DFT results

## NaCrBr₃ (Pnma, no. 62)
HSE06+D3 results
maximum magnetic moment on an individual atom: 3.55 Bohr magnetons
μ0M: 0.38 T
magnetic energy difference ΔE = E_other − EFM (lowest-energy other order): 5 meV per magnetic atom

## HgCr2S4 (Fd-3m), double counting: following, kelvin: 600
PBEsol+DMFT at 600 K, paramagnetic results
DMFT band gap in the paramagnetic phase: 1.5 eV
largest long-lived local moment along one axis in paramagnetic DMFT: 3.1 Bohr magnetons
maximum instantaneous local moment along a single axis (DMFT): 3.33 Bohr magnetons
experiment: HgCr2S4 (Fd-3m): optical gap 1.4 eV (optical absorption edge)

## 2H-molybdenum ditelluride
r²SCAN+D4 results
volume per atom: 28.4 A^3/atom
experiment: volume 24.96 Å³/atom (diffraction)

## LuNi (Pnma, no. 62)
r2SCAN meta-GGA results
compression modulus: 96 GPa

## Rb₂TlAlF₆ (Fm3̄m, no. 225)
r²SCAN0 results
net magnetization: 0.00 Bohr magnetons per atom

## Ba4ZrTi3O12 (R3m)
r²SCANh results
calculated band gap: 3.93 eV

## Mg₃Nb₆O₁₁ (P3̄m1, no. 164)
DFT (PBE) results
compression modulus: 182 GPa

## BeVO₂(AsO₄) (P1, no. 1)
HSE06 hybrid DFT results
calculated lowest direct bandgap: 3.01 eV

## Be₂WMoO₈ (P3₂21, no. 154)
r²SCAN+U results
shear modulus: 21 GPa
tensile modulus: 43 GPa

## Y2Co9Ni6Cu2 (C2/m)
r2SCAN meta-GGA results
maximum magnetic moment on an individual atom: 1.99 Bohr magnetons
magnitude of the spin polarisation P at the Fermi energy: 55 %
magnetic energy difference ΔE = E_other − EFM (lowest-energy other order): 98 meV per magnetic atom

## TlVF₃ (P6₃mc, no. 186)
r²SCAN+U results
crystallographic density Dx: 6.06 g/cm3

## sodium sulfide (Na₂S) (I4₁/acd, no. 142)
r2SCAN meta-GGA results
volume per atom: 21.9 A^3/atom
experiment: Na2S (Fm-3m): volume 23.39 Å³/atom (diffraction)

## MnC₆I₂ (P3̄m1, no. 164)
r²SCAN+rVV10 results
formation energy per atom: -0.26 eV/atom

## CsZn₄Sb₃ (P4/mmm, no. 123)
r²SCAN+rVV10 results
compression modulus: 32 GPa

## Gd₂OsB₆ (Pbam, no. 55)
r2SCAN meta-GGA results
crystallographic density Dx: 9.60 g/cm3
energy relative to the most stable decomposition products: -37 meV/atom
cohesive energy per atom: 6.57 eV/atom
total density of states (TDOS) at EF: 0.05 per eV per atom

## Nd₂ZnGa (Amm2, no. 38)
r2SCAN meta-GGA results
volume per atom: 25.8 A^3/atom

## La2HgO2S2 (P42/nmc)
HSE06 hybrid DFT results
calculated lowest direct bandgap: 2.66 eV
calculated electronic band gap Eg with SOC included: 2.63 eV
crystallographic density Dx: 6.58 g/cm3
energy relative to the most stable decomposition products: 28 meV/atom

## HfRu₁₁ (P6̄2m, no. 189)
r2SCAN meta-GGA results
compression modulus: 302 GPa

## LiNiSi₂O₆ (C2/c, no. 15)
r2SCAN meta-GGA results
formation energy per atom: -2.39 eV/atom

## Na2Si3O7·H2O (P21/c)
DD-r²SCANH results
calculated band gap: 9.28 eV

## Ta₄CoIr (I422, no. 97)
r2SCAN meta-GGA results
crystallographic density Dx: 16.49 g/cm3
energy relative to the most stable decomposition products: 108 meV/atom
cohesive energy per atom: 7.60 eV/atom
total density of states (TDOS) at EF: 0.79 per eV per atom

## MgBeO2 (P3121)
r2SCAN meta-GGA results
net magnetization: 0.00 Bohr magnetons per atom

## RhPtAg₂Cd₄ (P4/mmm, no. 123)
r2SCAN meta-GGA results
remark: metallic, and in good metals electrons carry most of the heat
Debye sound velocity: 1.84 km s⁻¹
maximum sound velocity over all directions: 4.10 km s⁻¹
lowest elastic wave velocity along any direction: 1.09 km s⁻¹
acoustic impedance Z (polycrystal): 43.0 MRayl
Cahill–Watson–Pohl κL,min at room temperature: 0.55 W m-1 K-1

## barium chromate (BaCrO₄) (I4₁/a, no. 88), spin polarization neglected
r²SCAN+U results
volume per atom: 15.7 A^3/atom
experiment: BaCrO4 (Pnma): volume 15.38 Å³/atom (diffraction)